Within MACE-MPA-0 (machine-learned potential), tetragonal Pt5NiAs (space group P4/mmm, tetragonal) is found to have a bulk modulus of 218 GPa.
Within DFT-r2SCAN, ZrNb2SiC4 (space group R3m) is found to have a density of states within about 0.2 eV of the Fermi level of 0.192 states/eV per atom.
ZrGaMg2 (space group I4/mmm) was studied in DFT-PBEsol, where its volume equals 20.0 Å³ per atom.
Within DFT-PBEsol, Fe (space group Fm-3m) is found to have a volume of 9.9 Å³ per atom. When it is measured, the volume is 11.58 Å³/atom (diffraction).
Within DFT-r2SCAN, Cd3Mg2SSe4 (space group R3m) is found to have a density of 4.495 g/cm³, a mean distance to the nearest neighbour of 2.580 Å, a lattice constant a of 4.248 Å, a lattice constant c of 52.03 Å and a mean distance from the Mg site to its 4 nearest neighbours of 2.580 Å.
Within PET-OMat-S (machine-learned potential), Ca8Pd (space group Fm-3m) is found to have a formation energy of -0.17 eV per atom.
Within AM05, KRuBi2O6 (space group R3) (remark: doubtful: it includes the strain energy of another functional's geometry) is found to have a formation energy of -1.16 eV per atom.
SbTe (space group Fm-3m) was studied in DFT-HSE06, where its volume equals 30.5 Å³ per atom.
trigonal FeSb2O6 (space group P-31m, trigonal) (P-31m ordering, 33% unlike pairs) was studied in DFT-r2SCAN, where its formation energy equals -1.47 eV per atom.
tetragonal Ca2FeO3Cl (space group P4/nmm, tetragonal) ((001) plane strained biaxially by -1%) was studied in DFT-PBEsol, where its net magnetic moment equals 0.56 μB per atom.
Within DFT-HSE06, Li2HfZr3N6 (space group Cm) (at 2 GPa) is found to have a longest distance from N to its first shell of neighbours of 2.401 Å and a change in volume of -1.446 %.
Within DFT-r2SCAN, tetragonal MoGa (space group I41/amd, tetragonal) is found to have a density of states within about 0.2 eV of the Fermi level of 0.565 states/eV per atom.
Within rVV10, MnGeSe4 (space group C2/m) (spins alternating (110) planes) is found to have a density of states within about 0.4 eV of the Fermi level of 0.497 states/eV per atom, a largest spin moment on one atom of 2.679 μB and an energy relative to the ferromagnetic start of 78.94 meV per Mn atom.
trigonal Mg3SeTe2 (space group P-3m1, trigonal) was studied in DFT-PBEsol, where its shear modulus (Hill average) equals 35.71 GPa, its Young's modulus (Hill average) equals 87.93 GPa, its Poisson's ratio (Hill average) equals 0.231, its longitudinal speed of sound in a polycrystal equals 4.648 km/s and its transverse speed of sound in a polycrystal equals 2.748 km/s.
Within PET-OMat-S (machine-learned potential), SrCoCuZn (space group R3m) (on the lattice of SrPdCuZn) is found to have a bulk modulus of 33 GPa.
trigonal HfTi2S6 (space group P-31m, trigonal) was studied in rev-vdW-DF2, where its theoretical band gap equals 0.15 eV.